Calculated properties

## R-phase BiFeO3
LDA results
largest spin moment on one atom: 3.487 μB
measured: ordered moment 3.8 μB (for Fe, approximate)

## monoclinic MnPtSe4 [C2/m]
r²SCAN+rVV10 results
remark: not the ground state
largest spin moment on one atom: 3.466 μB

## rhombohedral CrAlF6 [R-3]
HLE16 results
largest spin moment on one atom: 3.112 μB

## Mg4VO5 [I4/m]
PBEsol+U results
remark: not the ground state
largest spin moment on one atom: 2.664 μB

## Sc2BiSbTe6, P substitutional on Te (site 1 of 6) in a sheet, 1 of 12 replaced
r2SCAN results
largest spin moment on one atom: 0.302 μB

## (11-20)-oriented trigonal PbMn2Cl6 surface [P-31m], 12.9 Å thick layer
PBEsol results
remark: doubtful: the result may have an error that comes from the set-up or the analysis
largest spin moment on one atom: 4.403 μB

## trigonal SrMn2Sb2 [P-3m1]
r²SCAN+rVV10 results
largest spin moment on one atom: 4.361 μB

## (110)-oriented orthorhombic NiMoO4 surface [Cmcm], 9.4 Å thick layer
HSE06 results
largest spin moment on one atom: 1.755 μB

## trigonal BaIrSbO6 [P312]
PBEsol results
largest spin moment on one atom: 0.911 μB

## monoclinic FeBi2F8 [C2/m]
PBEsol+SOC results
largest spin moment on one atom: 3.636 μB
largest orbital moment on one atom, in size: 0.140 μB

## (001)-oriented scheelite GdNbO4 surface, 5.5 Å thick layer
PBEsol+SOC results
largest spin moment on one atom: 6.738 μB
largest orbital moment on one atom, in size: 0.020 μB

## trigonal RaCo2F6 [P-31m]
v2-sregTM results
largest spin moment on one atom: 2.736 μB

## (11-20)-oriented trigonal KCrOsO6 surface [P312], 7.6 Å thick layer
HSE06 results
remark: not the ground state
largest spin moment on one atom: 1.832 μB

## YbVO4 [I41/amd], (100) surface, 10.5 Å film
r2SCAN results
largest spin moment on one atom: 0.952 μB

## triclinic Li3IrO4 [P-1]
PBEsol results
largest spin moment on one atom: 0.800 μB

## Fr2MnCl4 [I4/mmm]
PBEsol results
largest spin moment on one atom: 4.353 μB

## monoclinic VPt2SSe5 [Cm]
r2SCAN results
largest spin moment on one atom: 1.266 μB

## Ti3V2CrC6 [C2/m], Sc substituting for Ti (site 1 of 2), 1 in 6
PBEsol results
remark: doubtful
largest spin moment on one atom: 0.468 μB

## trigonal KFeMo2O8 [P-3m1]
vdW-DF2 results
largest spin moment on one atom: 3.981 μB

## (100)-oriented monoclinic VAlO3 surface [P2_1/m], 19.6 Å thick layer
vdW-DF2 results
remark: not the ground state
largest spin moment on one atom: 1.866 μB

## olivine-type CoPO4
PBEsol+SOC results
remark: not the ground state
largest spin moment on one atom: 2.926 μB
largest orbital moment on one atom, in size: 0.134 μB
measured: ordered moment 3.1 μB (for Co, neutron powder diffraction)

## orthorhombic ordered In0.6Ga0.4N [Imm2], neutral vacant Ga site, 30-atom host supercell
r2SCAN results
remark: doubtful: the cell may not be fully relaxed
largest spin moment on one atom: 0.644 μB

## Zr7CrN8 [R-3m]
HSE06 results
largest spin moment on one atom: 2.509 μB

## trigonal InGa2Al3P6 [P3m1], neutral vacant Ga site (site 2 of 2), 48-atom host supercell
WC results
largest spin moment on one atom: 0.208 μB

## IrCo3Al4 [P4/mmm]
PBEsol results
largest spin moment on one atom: 0.007 μB
spin polarisation near the Fermi level: 1.33 %

## BaMnF4 [Cmc21], (010) surface, 7.5 Å film
HSE06 results
remark: not the ground state
largest spin moment on one atom: 4.388 μB

## trigonal InZnVF6 [P312]
HSE06 results
largest spin moment on one atom: 1.902 μB

## hexagonal Mg4ZnNi3O8 [P-6m2]
r2SCAN results
largest spin moment on one atom: 1.662 μB

## trigonal TlCrOsO6 [P312]
HSE06 results
largest spin moment on one atom: 2.296 μB

## tetragonal AmOCl [P4/nmm]
r2SCAN results
largest spin moment on one atom: 6.009 μB

## Ba2SrFeO6 [I4/m], (100) surface, 8.8 Å film
HSE06 results
largest spin moment on one atom: 2.821 μB

## NaVF4 [P21/c]
HISS results
largest spin moment on one atom: 1.631 μB